First-principles data

## TlPb2F5 (I4/mcm)
r²SCAN results
volumetric mass density: 7.92 g/cm3
formation energy ΔE<sub>cp</sub> relative to the most competing phases: 89 meV/atom
cohesive energy (E<sub>coh</sub>): 3.81 eV atom⁻¹

## KInTe<sub>2</sub> (I-4m2)
HSEsol results
atomic volume: 35.4 Å³ per atom
experiment: KInTe2 (I4/mcm): volume 33.78 Å³/atom (296 K, diffraction)

## YbAuIn (P-62m)
GGA-PBE results
formation energy: -0.68 eV atom⁻¹

## RhTl (P6<sub>3</sub>/mmc)
r²SCAN results
atomic volume: 20.9 Å³ per atom

## BaMnO3 (P-6m2)
r²SCAN results
volumetric mass density: 6.18 g/cm3
formation energy ΔE<sub>cp</sub> relative to the most competing phases: 5 meV/atom
cohesive energy (E<sub>coh</sub>): 5.37 eV atom⁻¹
experiment: BaMnO3 (β, hexagonal, P63/mmc): density 6.07 g/cm³ (pycnometry)

## NiRe2O8 (C2/m)
r2SCAN+U+rVV10 results
exfoliation energy (E<sub>exf</sub>): 27.2 meV/Å²

## Gd<sub>2</sub>NH<sub>2</sub> (P-3m1)
r²SCAN results
atomic volume: 13.3 Å³ per atom

## CsCo2Te2 (I4/mmm), no spin
r2SCAN+rVV10 results
atomic volume: 24.7 Å³ per atom

## Na2Co2SnSe5 (C2)
BEEF-vdW results
largest local moment: 2.08 μ_B
saturation magnetic polarisation J<sub>s</sub>: 0.00 T
min(E<sub>non</sub>-FM) − E<sub>FM</sub>: -108 meV per magnetic atom

## Zr<sub>3</sub>Be<sub>5</sub>Zn (P-62m)
r²SCAN results
shear modulus G: 93 GPa
Young modulus: 223 GPa

## ScInO3 (R-3)
r²SCAN results
atomic volume: 12.2 Å³ per atom

## Sc3Be4Ge2 (P-3m1)
r²SCAN results
atomic volume: 14.8 Å³ per atom

## Zn<sub>3</sub>ScN<sub>3</sub> (P6<sub>3</sub>/mmc)
HSE06 results
calculated electronic band gap: 1.86 eV

## ordered Mg<sub>0.5</sub>Zn<sub>0.5</sub>CN<sub>2</sub> (C2/m)
HSE06 results
calculated E<sub>g</sub>^dir: 4.41 eV
volumetric mass density: 3.25 g/cm3

## CaPt4As2 (P42/mnm)
r²SCAN results
atomic volume: 17.5 Å³ per atom

## SiH<sub>3</sub>(OH) (Cc)
rev-vdW-DF2 results
calculated E<sub>g</sub>^dir: 5.10 eV

## BaHgTe<sub>2</sub> (C2/m)
r2SCAN+rVV10 results
atomic volume: 39.4 Å³ per atom

## MnFeOF<sub>4</sub> (C2/c)
r2SCAN+U results
calculated E<sub>g</sub>^dir: 1.21 eV

## Mn<sub>4</sub>Co<sub>3</sub>Ir<sub>5</sub>Ga<sub>4</sub> (P-43m)
r²SCAN results
largest local moment: 3.63 μ_B
saturation magnetic polarisation J<sub>s</sub>: 0.00 T
absolute spin polarisation at the Fermi level: 0.0 %
min(E<sub>non</sub>-FM) − E<sub>FM</sub>: -24.8 meV per magnetic atom

## Fe<sub>4</sub>BN<sub>4</sub> (I-4), double counting: fixed, kelvin: 600
PBEsol+DMFT at 600 K with a fixed double counting results
magnetic-ion character at the poorer band edge in DMFT, set to 0 if gapless or if a wide band determines the gap: 0.0 %
average long-lived magnetic moment of the Fe atoms from DMFT: 1.4 μ_B

## CrNiRh (Pmma)
r²SCAN results
volumetric mass density: 9.45 g/cm3
formation energy ΔE<sub>cp</sub> relative to the most competing phases: 38 meV/atom
cohesive energy (E<sub>coh</sub>): 4.59 eV atom⁻¹
DOS at the Fermi level: 1.03 per eV per atom

## CaYAlO<sub>4</sub> (CALYO) (Aem2)
r²SCAN results
volumetric mass density: 4.65 g/cm3
formation energy ΔE<sub>cp</sub> relative to the most competing phases: 14 meV/atom
cohesive energy (E<sub>coh</sub>): 6.53 eV atom⁻¹

## CoMn<sub>2</sub>Fe<sub>3</sub>O<sub>8</sub> (Cm)
r²SCAN results
volumetric mass density: 5.20 g/cm3
formation energy ΔE<sub>cp</sub> relative to the most competing phases: 10 meV/atom
cohesive energy (E<sub>coh</sub>): 5.16 eV atom⁻¹

## cubic Laves phase LaRu<sub>2</sub>
GGA-PBE results
formation energy: -0.09 eV atom⁻¹

## Mn<sub>3</sub>Rh<sub>4</sub>Ge (I4/mmm)
r²SCAN results
magnetic moment per atom: 1.68 μB/atom

## cotunnite-type cadmium(II) fluoride
HSE06 results
formation energy: -2.27 eV atom⁻¹
experiment: CdF2 (C1 (fluorite), Fm-3m): formation enthalpy -700.4 kJ/mol (298.15 K)

## CrNbF<sub>6</sub> (I4/mmm)
PBE+U results
largest local moment: 3.11 μ_B
saturation magnetic polarisation J<sub>s</sub>: 0.00 T
min(E<sub>non</sub>-FM) − E<sub>FM</sub>: -28 meV per magnetic atom

## HgS (mercuric sulfide) (P6<sub>3</sub>/mmc)
GGA-PBE results
formation energy: 0.14 eV atom⁻¹
experiment: HgS (α (cinnabar), P3121): formation enthalpy -58.2 kJ/mol, or -0.302 eV/atom (298 K)

## CsH4 (P63/m)
HSE06 results
calculated electronic band gap: 2.92 eV

## Hf2TcOs (Fm-3m)
GGA-PBEsol results
atomic volume: 16.7 Å³ per atom

## Tl3La2Br12Cl3 (R32)
r2SCAN+rVV10 results
formation energy: -1.26 eV atom⁻¹

## TiFeH2 (Cmmm)
GGA-PBE results
formation energy: -0.29 eV atom⁻¹